First-principles data

When the Y-Cu-Be compound YCu4Be [P-6m2] is calculated with r2SCAN, the net magnetic moment μ is 0.00 μB per atom.
We ran G0W0@r2SCAN (with r2SCAN's spin-orbit coupling added) on the barium antimonide Ba5Sb4 [Cmce] and found that its smallest direct bandgap in single-shot GW (G₀W₀) with spin–orbit effects is 1.28 eV and its calculated E_g,dir − E_g (G0W0+SOC) is 0.30 eV.
We ran r2SCAN+rVV10 on the scandium iridium silicide ScIrSi [Pnma] and found that its second-largest principal plasma energy ħω_p as a fraction of the largest is 1, its solar absorptance α_s (flat surface) is 53 %, its luminous transmittance in daylight (10 nm film) is 25 %, its localised surface plasmon Q factor (−ε_1/ε_2) for 633 nm light is 0.00, its reflectivity at 633 nm is 45 % and its reflectance contrast between polarisations at 633 nm is 5 points.
We ran HSE06 on Zn2SnO4 (zinc orthostannate) [R-3] and found that its heat of formation is -1.48 eV per atom.
When pseudowollastonite-type strontium metasilicate is calculated with mBJ, the calculated minimum direct gap minus fundamental gap with the modified Becke–Johnson potential is 0.05 eV.
When the (0001) face of lutetium copper germanide LuCuGe [P-6m2] is calculated with r2SCAN, the surface formation energy is 1.57 J m-2.
When the potassium sodium molybdenum oxide K3NaMo2O8 [C2/c] is calculated with r2SCAN+rVV10, the modulus of rigidity is 20 GPa and the elastic modulus (E) is 49 GPa.
When Ag2HgGeS4 [Pna2_1] is calculated with G0W0@r2SCAN, with spin-orbit coupling where it matters, averaged at 300 K, over all directions, the mean G₀W₀ electron effective mass is 0.158 mₑ.
We ran r2SCAN on Sc2C [P-3m1] and found that its V/N is 18.1 Å³ per atom.
When the cadmium zinc oxide Cd2ZnO3 [Imm2] is calculated with HSE06, the net magnetic moment μ is 0.00 μB per atom.
We ran r2SCAN on Ca3SnTe4 [R-3m] and found that its density is 4.76 g/cm^3, its energy above the lowest-energy combination of other phases is 25 meV/atom and its cohesive energy (E_coh) is 3.81 eV per atom.
We ran r2SCAN on the Y-V-Ni-Sn compound YVNi2Sn2 [R3m] and found that its modulus of rigidity is 59 GPa and its elastic modulus (E) is 149 GPa.
When the rubidium arsenide RbAs [P2_12_12_1] is calculated with r2SCAN, the V/N is 35.0 Å³ per atom. Measurements on it find a volume of 34.27 Å³/atom (diffraction).
We ran PBEsol, with HSE06's band energies on 1T-tin diselenide [P-3m1] and found that its μ(m*_DOS/m_0)^(3/2) for electrons is 130 cm2/V·s and its electron mobility along the c axis of a tetragonal, trigonal or hexagonal crystal is 75 cm2/V·s.
We ran phonons at Γ and the response to a field (r2SCAN+rVV10) on CaCd2Se3 [Imm2] and found that its ε_static as supplied to AMSET is 8.3 and its effective polar-mode energy E_po is 26 meV.
We ran Boltzmann equation in the hybrid HSE06, with Ge's mass set to 118.7 on Cd2GeO4 (cadmium orthogermanate) [Imma] (temperature: 300, grain: 20, mass of: Ge, mass: 118.7) and found that its mean LTC at room temperature and 20 nm grain size from BTE calculations with the HSE06 hybrid functional after changing one element's atomic mass is 2.38 W m⁻¹ K⁻¹.